Calculated properties

At the PBE+D3(BJ) level, CdSn5O6 (Pm) shows a calculated band gap of 0.00 eV.

At the PBEsol level, ordered In0.5Al0.5P0.5Sb0.5 (Pmm2) shows a polycrystalline transverse sound velocity of 2.546 km/s and a Debye temperature Θ_D from the average sound velocity of 281.9 K.

At the HSE06@PBE level, MoSeTe (P3m1) (under biaxial strain of +0.75% in the (0001) plane) (remark: doubtful: the step to a band edge, which was taken from another method's bands, may not hold here) shows a calculated direct gap E_g,dir of 0.735 eV.

At the PBE level, Nb2HfCN2 (I4mm) (remark: doubtful) shows a Drude plasma energy ħω_p along the c axis of 1.786 eV and a ρλ figure of merit for c-axis transport of 106.5 10⁻¹⁶ Ω m².

At the PBE level, WVN2Se2 (P4/mmm) (under biaxial strain of -3% in the (001) plane) shows a magnetic moment of 0.09 μB/atom.

At the r2SCAN level, Ba2SrTi3O9 (Cmmm) (+1% biaxial strain in the (001) plane) shows a longest Ba bond length in the first coordination shell of 2.881 angstrom and a (001) out-of-plane strain of -0.667 %.

According to LAK, ordered In0.5Ga0.5As0.5Sb0.5 (R3m) has a formation energy per atom of -0.38 eV atom⁻¹.

According to PBE, silica (SiO2) (P6322) (under biaxial strain of -0.75% in the (11-20) plane) has an a-axis lattice constant of 5.074 angstrom, a unit cell dimension c of 8.564 angstrom, a ρ_calc of 2.080 g/cm^3, a nearest-neighbor distance averaged over all atoms of 1.616 angstrom, a shortest Si–neighbor distance in the first coordination shell of 1.609 angstrom and a longest Si bond length in the first coordination shell of 1.624 angstrom. As measured, unstrained SiO2 (hexagonal) has a density of 2650 kg/m³ (298 K). As measured, unstrained SiO2 (β-tridymite (intermediate), P6322) has a = 5.01 Å.

At the optB88-vdW level, Zr2SnSr3O9 (Cmmm) (at 12 GPa) shows a CBM effective mass of 0.84 m_e.

According to PBE+D3(BJ), a sheet of Sb2SeTe2 has a calculated direct gap E_g,dir of 0.919 eV.

According to PET-OMat-S (machine-learned potential), BiRuSr2O6 (Fm-3m) (remark: not the ground state) has a C11 of 272.0 GPa, a C12 of 57.68 GPa and a C44 of -72.39 GPa.

According to r2SCAN, Sn2CSi5 (Cmm2) (-0.75% uniaxial strain along [010]) has a longest Sn bond length in the first coordination shell of 2.544 angstrom and an average transverse strain of 0.168 %.

At the GLLB-SC level, In2GaAlP4 (P-4m2) (-0.5% biaxial strain in the (001) plane) shows a reciprocal of the direction-averaged inverse hole effective mass of 0.259 m_e.

At the MACE-MPA-0 (machine-learned potential) level, FeBa3N3 (P63/m) shows a G_VRH of 23.15 GPa, a modulus of elasticity (Hill average) of 59.23 GPa, a Poisson's ratio from the Hill-averaged bulk and shear moduli of 0.280, a longitudinal wave speed c_L in a polycrystal of 3.805 km/s, a polycrystalline transverse sound velocity of 2.105 km/s and a Debye temperature Θ_D from the average sound velocity of 245.0 K.

According to GW (G₀W₀@LDA), yttrium scandate (YScO3) (Pm-3m) has a calculated band gap of 3.88 eV. In the lab, YScO3 (phase not stated) shows a band gap of 5.8 eV (film, co-sputtered on Ge).

According to PET-MAD-S 1.6 (machine-learned potential), NiPt2IrSi2 (R-3m) (at 2 GPa) has an average volume per atom of 14.7 Å³ per atom.

At the GFN1-xTB (tight binding) level, ordered Ta0.5Nb0.5WSe4 (P-6m2) (under uniaxial strain of -1% in the [11-20] direction) shows an average volume per atom of 18.3 Å³ per atom.

At the LDA level, ordered W0.25Mo0.75Se0.75Te1.25 (P3m1) shows a CBM effective mass of 0.47 m_e.

At the PBEsol level, Cr2ScCuSe6 (R3) shows a ρ_calc of 5.929 g/cm^3, a nearest-neighbor distance averaged over all atoms of 2.494 angstrom, an a-axis lattice constant of 6.145 angstrom, a unit cell dimension c of 17.63 angstrom and a Sc-site bond length averaged over the 7 nearest neighbours of 2.675 angstrom.

At the PBE level, Si3C (R3m) (under uniaxial strain of -1.5% in the [1-100] direction) shows a DOS near E_F (about ±0.2 eV) of 0.197 states/eV per atom, a Fermi-surface average of v_F of 6.858 10⁵ m/s, a strain energy per atom of 1.403 meV/atom and a uniaxial stress σ (positive in tension) of -1.591 GPa.

According to r2SCAN, a 2D sheet of GeBi2Te4 has a calculated band gap of 1.23 eV.

At the GLLB-SC level, ZrPbO2Se (P4/mmm) (at 7.5 GPa) (remark: doubtful) shows a reciprocal of the direction-averaged inverse hole effective mass of 0.180 m_e.

According to PBEsol, cubic strontium stannate (Pm-3m) has an average volume per atom of 13.4 Å³ per atom. Measurements on SrSnO3 (Pnma) find a volume of 13.07 Å³/atom (diffraction).

At the PBE level, Sr2BN2Br (R-3m) shows a formation energy per atom of -1.62 eV atom⁻¹.